DFT results

Formula & Symmetry & Case & expt. & Functional & Mean atomic volume [Å³ per atom] \\
\hline
intermetallic Hf₃ScAg₄ & I4mm & - & - & r²SCAN & 19 \\
InBiO₄ (indium bismuth oxide) & P2/c & - & - & r²SCAN & 13 \\
AlBNP & P3m1 & under uniaxial strain of -2% in the [11̄00] direction & - & SCAN & 11 \\
InGaTe₂ (indium gallium telluride) & Cm & - & - & LDA & 28 \\
Hf2Se4IBr3 & P1 & - & - & BEEF-vdW & 32 \\
AuAl & P63/mmc & - & - & LDA & 18 \\
YCo₃B₂ (yttrium cobalt boride) & P6/mmm & - & volume 11.18 Å³/atom (diffraction) & LDA & 10 \\
GaB₂P₃ & P3m1 & - & - & HSE & 14 \\
TiPdSi (titanium palladium silicide) & F4̄3m & - & - & r²SCAN & 17 \\
AgLi₂LaP₂ (silver lithium lanthanum phosphide) & P3̄m1 & - & - & r²SCAN+SOC & 18 \\
K₂PbSnSb₂ (potassium lead tin antimonide) & P3m1 & - & - & PET-OMat-S (machine-learned potential) & 39 \\
Al₂TeSe₄ & I4/m & (001) biaxial strain, ε = +1% & - & GGA-PBEsol & 26 \\